NpNi2 [R-3m, #166], uniaxial strain ε = +1% along [0001] by PET-OMat-S (machine-learned potential) -> cell volume per atom 14.4 A^3/atom; vs lab value: unstrained NpNi2 (Fd-3m): volume 14.90 Å³/atom (diffraction)
Pd4InSn2Sb [Pmm2, #25] by DFT (PBEsol) -> cell volume per atom 18.6 A^3/atom
Hg2Zn2STe3 [Pmmm, #47] by DFT (PBEsol) -> cell volume per atom 23.6 A^3/atom
CaMg [Pnma, #62] by MACE-MPA-0 (machine-learned potential) -> cell volume per atom 31.3 A^3/atom